Calculated properties

| Formula | Space group | Case | measured | Theory | Remark | Result |
|---|---|---|---|---|---|---|
| Ba2LaNbO6 | C2/m | -3.6% biaxial strain in (001), no Poisson relaxation | - | DFT-r2SCAN | - | lowest zone-center optical phonon frequency (negative if imaginary) 93.24 1/cm |
| Ba2SiN2Cl2 | C2/m | - | - | DFT (LDA) | - | electron band mass 0.46 mₑ |
| OsSb2 | Pnnm | -2% uniaxial strain along [100] | - | HSE06@PBE | - | computed lowest direct band-gap energy E_dir 1.385 eV |
| CrNbS4 | P-6m2 | -1.2% biaxial strain in the (0001) plane | - | r2SCAN+rVV10 | doubtful | DOS within ~0.2 eV of EF 0.410 states/eV per atom; energy relative to the unstrained structure 4.147 meV per atom; mean in-plane stress σ∥ (positive = tensile) -3.170 GPa |
| Ga3P2N | Cc | -2.4% strain along the [010] axis, no transverse cell relaxation | - | HSE06@PBE | - | computed lowest direct band-gap energy E_dir 1.897 eV |
| SrCaRu2O6 | P4/mmm | - | - | DFT-PBE | - | atomic volume 12 Å^3/atom |
| TiSi3O8 | P3m1 | +1.5% (10-10) biaxial strain | - | SevenNet-l3i5 (machine-learned potential) | - | atomic volume 19 Å^3/atom |
| ordered In0.5Ga0.25Al0.25P | R3m | - | - | GFN1-xTB (tight binding) | - | atomic volume 24 Å^3/atom |
| ordered Al1.5Ga0.5BN3 | P1 | - | - | PET-MAD-S 1.6+D3(BJ) (machine-learned potential) | - | formation energy -1.3 eV per atom |
| ordered Ge0.5Si0.5O2 | P1 | ordering with C2 symmetry, 75% of pairs unlike | - | SCAN | doubtful: it includes the strain energy of another functional's geometry | energy relative to the P21 ordering -1.510 meV per atom |
| ordered MgS0.5Te0.5 | P63mc | - | - | PBEsol+D3(BJ) | - | lowest zone-center optical phonon frequency (negative if imaginary) 36.95 1/cm |
| WS2 | P63/mmc | -3% (0001) biaxial strain | unstrained WS2 (P63/mmc): volume = 17.68 Å³/atom (diffraction) | GFN1-xTB (tight binding) | - | atomic volume 16 Å^3/atom |
| CdMnC2O6 | R-3 | - | - | PBE+U | - | net spin moment 0.0 Bohr magnetons per atom |
| Na14MnFeO9 | P3 | - | - | PBE+U | - | atomic volume 15 Å^3/atom |
| ordered PtGe0.5Si0.5 | Pmn21 | - | - | DFT-PBE | - | formation energy -0.6 eV per atom |
| Ta2MoCd | Fm-3m | - | - | DFT-PBEsol | - | atomic volume 17 Å^3/atom |